At the r²SCAN level, BaCu3InS4 in Ama2 shows a refractive indices for light polarised (along a) of 2.689, a refractive indices for light polarised (along b) of 2.666 and a refractive indices for light polarised (along c) of 2.666. According to r²SCAN, HgZn$_2$Se$_3$ in Cc has a refractive indices for light polarised (at θ = 36° from z and φ = 180° from x) of 2.772, a refractive indices for light polarised (along b) of 2.792 and a refractive indices for light polarised (at θ = 54° from z and φ = 0° from x) of 2.815. According to r2SCAN and r2SCAN+rVV10, YBiTe$_3$ in R3m has a refractive indices for light polarised (across c) of 3.799 and a refractive indices for light polarised (along c) of 3.280. At the r2SCAN and r2SCAN+rVV10 level, CdS in R3m shows a refractive indices for light polarised (across c) of 2.325 and a refractive indices for light polarised (along c) of 2.335. When CdS (greenockite, P63mc) is measured, the refractive index is 2.529 (at 589 nm, along c, 293 K). When CdS (hexagonal, P63mc) is measured, the refractive index is 2.506 (at 589 nm, in the basal plane, 298 K). According to r²SCAN, soluble anhydrite (CaSO$_4$) in P6$_4$22 has a refractive indices for light polarised (across c) of 1.507 and a refractive indices for light polarised (along c) of 1.574. In experiments on it, the refractive index is 1.501 (γ (soluble anhydrite), at 589 nm, in the basal plane) and the refractive index is 1.56 (γ-anhydrite (soluble anhydrite, hexagonal), at 589 nm, along c, varies with preparation method and temperature). According to r2SCAN and r2SCAN+rVV10, AlSbSe3 in Cmc21 has a refractive indices for light polarised (along a) of 3.154, a refractive indices for light polarised (along b) of 2.609 and a refractive indices for light polarised (along c) of 2.850. According to r²SCAN, CuInSe$_2$ in I$\bar{4}$2m has a refractive indices for light polarised (across c) of 2.628 and a refractive indices for light polarised (along c) of 2.649. When CuInSe2 (I-42d) is measured, the refractive index is 2.95 (at 1378 nm, along c, spectroscopic ellipsometry). When CuInSe2 (chalcopyrite, I-42d) is measured, the refractive index is 2.937 (single crystal, at 1378 nm, in the basal plane, 300 K, spectroscopic ellipsometry). At the r2SCAN and r2SCAN+rVV10 level, BaAg$_2$HfSe$_4$ in I222 shows a refractive indices for light polarised (along a) of 2.663, a refractive indices for light polarised (along b) of 2.625 and a refractive indices for light polarised (along c) of 2.551. According to r²SCAN, TiNb$_2$O$_7$ in Cm has a refractive indices for light polarised (at θ = 35° from z and φ = 180° from x) of 2.227, a refractive indices for light polarised (at θ = 55° from z and φ = 0° from x) of 2.236 and a refractive indices for light polarised (along b) of 2.338. Experimentally, TiNb2O7 (alloy, C2/m) has a refractive index of 2.37 (at 589 nm, spectroscopic ellipsometry). At the r²SCAN level, ZnInGaTe$_2$Se$_2$ in P1 shows a refractive indices for light polarised (at θ = 82° from z and φ = 4° from x) of 2.757, a refractive indices for light polarised (at θ = 55° from z and φ = 100° from x) of 2.766 and a refractive indices for light polarised (at θ = 36° from z and φ = −97° from x) of 2.857. According to r2SCAN and r2SCAN+rVV10, ordered CdSe$_{0.75}$S$_{0.25}$ in Pmn2$_1$ has a refractive indices for light polarised (along a) of 2.467, a refractive indices for light polarised (along b) of 2.465 and a refractive indices for light polarised (along c) of 2.486. Experimentally, CdSe0.75S0.25 (alloy, P63mc) has a refractive index of 2.38 (film, transmission). At the r²SCAN level, NaTb(SO$_4$)$_2$·H$_2$O in P3$_1$21 shows a refractive indices for light polarised (across c) of 1.580 and a refractive indices for light polarised (along c) of 1.636.